Within LDA, Hf2MgO5 [Cmcm] (remark: doubtful: it includes the strain energy of another functional's geometry) is found to have a formation energy of -3.74 eV/atom. HgMgSeTe [R3m] was studied in PBEsol, where its formation energy equals -0.60 eV/atom. GaBePt2 [Fm-3m] was studied in PBE, where its formation energy equals -0.52 eV/atom. Within MACE-MPA-0 (machine-learned potential), Ta2SrBa3O9 [P6_3/mmc] is found to have a formation energy of -3.13 eV/atom. PbSi5C5Sn [P3m1] was studied in LDA (remark: doubtful: it includes the strain energy of another functional's geometry), where its formation energy equals 0.20 eV/atom. Within SevenNet-l3i5 (machine-learned potential), Al2InSc3N6 [Cm] is found to have a formation energy of -1.24 eV/atom. ReVS2Te2 [P-6m2] was studied in PET-OMat-S (machine-learned potential) (remark: doubtful: it includes the strain energy of another functional's geometry), where its formation energy equals -0.30 eV/atom. Zn2Cd3MgO6 [P3m1] was studied in PBE, where its formation energy equals -1.37 eV/atom. Within r²SCAN, Co3Ru3MoNb [Pm] is found to have a formation energy of -0.01 eV/atom. SnGe3Te4 [Cmmm] was studied in MACE-MPA-0 (machine-learned potential), where its formation energy equals -0.15 eV/atom. Within r²SCAN, NaTlSe2 [I-4m2] is found to have a formation energy of -0.34 eV/atom. Within PBEsol, InCe2O2 [I4/mmm] is found to have a formation energy of -2.41 eV/atom. BAlN2 [C2] was studied in PBE (remark: doubtful: it includes the strain energy of another functional's geometry), where its formation energy equals -1.06 eV/atom. HgCaOS [P6_3mc] was studied in SevenNet-0 (machine-learned potential), where its formation energy equals -1.41 eV/atom. RbAgSe [F-43m] was studied in r²SCAN, where its formation energy equals -0.46 eV/atom. Within PBEsol, In3Co4Au [P-6m2] is found to have a formation energy of 0.40 eV/atom. Bi2Ca4PN [Amm2] was studied in PBE, where its formation energy equals -0.76 eV/atom. Within PET-MAD-S 1.6 (machine-learned potential), ordered W0.5Mo0.5Al5 [P312] is found to have a formation energy of -0.22 eV/atom. Within PET-MAD-S 1.6 (machine-learned potential), AlB2Sb3 [Fmm2] (remark: doubtful: it includes the strain energy of another functional's geometry) is found to have a formation energy of 0.75 eV/atom. Within TPSS, NbTiCrN3 [P-3m1] (ordering with P-3m1 symmetry, 0% of pairs unlike) (remark: doubtful: it includes the strain energy of another functional's geometry) is found to have a formation energy of -1.03 eV/atom. Within PBEsol, a sheet of GeBi2STe3 is found to have a formation energy of -0.20 eV/atom. SnAg3 [Pm-3m] was studied in SevenNet-l3i5 (machine-learned potential), where its formation energy equals 0.00 eV/atom. As measured, SnAg3 (Pmmn) has a formation enthalpy of -18.8 kJ/mol (extrapolated from measurements at 327 to 427 K, at 298 K, by electromotive force measurements). Within PBE, SiSb2O7 [P63/m] is found to have a formation energy of -1.50 eV/atom. Within MACE-MPA-0 (machine-learned potential), ZnPbSSe [P4/mmm] is found to have a formation energy of -0.36 eV/atom.